DFT results

Li2Cd2PSb (R3m) by hybrid DFT (HSE06) → theoretical band gap 0.38 eV
RePt5 (No. 65) by PBEsol+SOC → density of states within about 0.2 eV of the Fermi level 1.030 states/eV per atom
ZrTiV2N2 (Pm) by PET-OMat-S (machine-learned potential) → shear modulus (Hill average) 97.65 GPa, Young's modulus (Hill average) 250.9 GPa, Poisson's ratio (Hill average) 0.285, longitudinal speed of sound in a polycrystal 7.342 km/s, transverse speed of sound in a polycrystal 4.027 km/s, elastic Debye temperature 578.0 K
Cs2Ag2Si3C (No. 25) by DFT (PBEsol) (remark: doubtful: the cell and its end members may not have kept one structure) → energy of mixing from CsAgC2 and CsAgSi2 in the P42/mmc structure 144.3 meV/atom
Cd3Pt4Hg (No. 139) by DFT (r2SCAN) (remark: without LO-TO splitting) → highest zone-center phonon frequency 170 cm-1
InAlGa2Sb4 (No. 82) by DFT (r2SCAN) → density 5.233 g/cm³, mean distance to the nearest neighbour 2.680 Å, lattice constant a 6.253 Å, lattice constant c 12.47 Å, mean distance from Al to its 4 nearest neighbours 2.686 Å, mean distance from Ga to its 4 nearest neighbours 2.663 Å
Na4OBrI (No. 107) by DFT (r2SCAN) → volume 23.0 Å³/atom
MgNa2SiSe4 (No. 121) by DFT (LDA) (remark: doubtful: it includes the strain energy of another functional's geometry) → formation energy -0.85 eV/atom
Lu2PdAg (No. 123) by rev-vdW-DF2 → formation energy -0.63 eV/atom
NbRhGe (No. 216), +1.5% uniaxial strain along [110], other dimensions held by revM11 → theoretical smallest direct gap 6.308 eV
cubic HfO2 by GAM (remark: without LO-TO splitting) → highest zone-center phonon frequency 566 cm-1; vs lab value: HfO2 (monoclinic, P21/c): highest zone-centre phonon 774 cm⁻¹ (highest Raman-active mode, Raman spectroscopy)
CdTe, +1% biaxial strain in the (110) plane by DD-RSH-CAM → theoretical smallest direct gap 1.621 eV; vs lab value: unstrained CdTe (F-43m): band gap 1.56 eV (0 K)
BaPdSn (No. 194) by DFT (PBEsol) → density of states within about 0.2 eV of the Fermi level 1.060 states/eV per atom, Drude plasma energy (mean over directions) 4.050 eV, Drude plasma energy (in the basal plane) 4.699 eV, Drude plasma energy (along c) 2.245 eV, resistivity times mean free path, ρλ (mean over directions) 15.84 10⁻¹⁶ Ω m², resistivity times mean free path, ρλ (in the basal plane) 13.35 10⁻¹⁶ Ω m²
Zr2CoNi (No. 11) by DFT (r2SCAN) → lattice constant a 5.226 Å, lattice constant b 4.033 Å, lattice constant c 6.489 Å, density 7.665 g/cm³, mean distance to the nearest neighbour 2.626 Å, β of the conventional cell 108.1 °
LuMo2Si2 (No. 139) by PBEsol+DMFT → largest lasting moment of a d shell in the paramagnet 0.197 μB, largest instantaneous moment of a d shell 1.737 μB, mass enhancement of the quasiparticles 1.128
Ta3GaB3 (Imm2) by PET-OMAD-S (machine-learned potential) (remark: doubtful: it relaxed to a cell whose proportions differ from the given one's by over 8%) → transverse speed of sound in a polycrystal 2.869 km/s, elastic Debye temperature 416.4 K
Mg2Cu (P63/mmc), on the lattice of Mg2Pd by DFT (r2SCAN) → resistivity times mean free path, ρλ (along c) 11.30 10⁻¹⁶ Ω m²
Ta2Nb2Co4SiGe3 (No. 121) by HLE17 (remark: doubtful) → hole mass (harmonic mean over directions) 0.546 m_e
Mo3STe5 (P3m1) by hybrid DFT (HSE06) → density of states within about 0.2 eV of the Fermi level 0.260 states/eV per atom
fluorite-type PtSn2 by PET-OMAD-S (machine-learned potential) → volume 22.3 Å³/atom; vs lab value: volume 22.25 Å³/atom (diffraction)
BaLuPd2P2 (No. 164) by revTPSS → formation energy -1.12 eV/atom
Hf3ZrCN3 (Pm-3m), +0.8% biaxial strain in the (110) plane by DFT (PBEsol) → density of states within about 0.2 eV of the Fermi level 0.278 states/eV per atom, energy relative to the unstrained cell 2.626 meV/atom, mean in-plane stress, positive in tension 4.419 GPa
K2MnH5 (No. 123) by PET-OMat-S (machine-learned potential) (remark: not the ground state) → formation energy -0.13 eV/atom
Ga2AsPS6Se2 (No. 1) by r2SCAN+D3(BJ) → mean electron effective mass 0.95 m_e
MgZn5Se6 (No. 8) by DFT (r2SCAN) → hole mass (harmonic mean over directions) 0.338 m_e, highest zone-centre vibration of the computed cell 311.1 cm⁻¹, energy of mixing from MgSe and ZnSe in the R3m structure 8.549 meV/atom
Rb2MgC2O6 (No. 166) by vdW-DF3-opt2 → volume 13.0 Å³/atom
NbW3RuC5 (No. 156) by DFT (r2SCAN) → density 12.72 g/cm³, mean distance to the nearest neighbour 2.169 Å, lattice constant a 2.928 Å, lattice constant c 14.16 Å, mean distance from the Ru site to its 6 nearest neighbours 2.169 Å
CaYAu2Zn2 (No. 12) by HSEsol → theoretical band gap 0.00 eV
MgZn4Se5 (No. 82) by r2SCAN+D3(BJ)-ATM → static dielectric constant 8.7
Ru3Rh2Pt (P3m1) by DFT (PBEsol) → bulk modulus 316 GPa
Al5N2Sb3 (Imm2) by HISS → theoretical band gap 0.00 eV
B2NP (No. 26), +2.4% biaxial strain in the (001) plane by DFT (LDA) → volume 8.8 Å³/atom